{"compound": "MgZn12", "space_group": "I4/mmm", "method": "DFT-r2SCAN", "G-modulus [GPa]": 26, "elastic modulus [GPa]": 71}
{"compound": "BaEr2Si3O10", "space_group": "P21/m", "observed": "volume 13.44 Å³/atom (diffraction)", "method": "DFT-r2SCAN", "volume [Å^3/atom]": 13}
{"compound": "CaNiAs", "space_group": "P-6m2", "method": "DFT-r2SCAN", "net magnetic moment μ [Bohr magnetons per atom]": 0.0}
{"compound": "NaBeH3", "space_group": "R-3c", "method": "DFT-HSE06", "remark": "without LO-TO splitting", "top zone-centre optical mode [cm-1]": 1832}
{"compound": "Mg2PdIn2", "space_group": "P4mm", "method": "r2SCAN+rVV10", "ΔE_f [eV atom⁻¹]": -0.3}
{"compound": "Ge4Si", "space_group": "I41/a", "observed": "Si0.2Ge0.8 (hexagonal (lonsdaleite, 2H) random alloy, P63/mmc): band gap 0.57 eV (nanostructure, 4 K, photoluminescence)", "method": "DFT-HSE06", "computed min. direct gap [eV]": 1.57}
{"compound": "α-Ti2Be17", "method": "DFT-r2SCAN", "computed bandgap [eV]": 0.0}
{"compound": "K2(HTeO3)2·H2O", "space_group": "P21", "method": "r2SCAN+rVV10", "computed min. direct gap [eV]": 3.46}
{"compound": "PbFCl-type lanthanum fluoride selenide", "space_group": "P4/nmm", "method": "DFT-r2SCAN", "volume [Å^3/atom]": 21}
{"compound": "Li3MnCuAs2", "space_group": "Pnma", "method": "r2SCAN, averaged at 300 K", "⟨m_h*⟩ [m_0]": 0.29}
{"compound": "Pb2TeSe", "space_group": "R-3m", "observed": "PbSe0.5Te0.5 (alloy, Fm-3m): band gap 0.3 eV (300 K, optical gap)", "method": "HSE06+D3", "computed bandgap [eV]": 0.8}
{"compound": "CsYTe2", "space_group": "R-3m", "method": "r2SCAN+rVV10", "ΔE_f [eV atom⁻¹]": -1.7}
{"compound": "Li4Sr3Si2N6", "space_group": "C2/m", "method": "r2SCAN+rVV10", "volume [Å^3/atom]": 12}
{"compound": "lanthanum dichloride (LaCl2)", "space_group": "I4/mmm", "method": "phonons alone in r2SCAN, at 300 K", "electronic mean free path ℓ at T = 300 K calculated with r²SCAN [nm]": 9.3}
{"compound": "MgSnSb2", "space_group": "P-4m2", "method": "DFT-r2SCAN", "volume [Å^3/atom]": 35}
{"compound": "rhombohedral barium titanate", "space_group": "R3m", "system": "temperature: 300, grain: 20", "method": "DFT-r2SCAN", "r2SCAN BTE 4ph share of heat-carrying phonon scattering at T = 300 K [%]": 6, "κ-weighted median phonon MFP (r2SCAN, BTE, 300 K) [nm]": 30.2}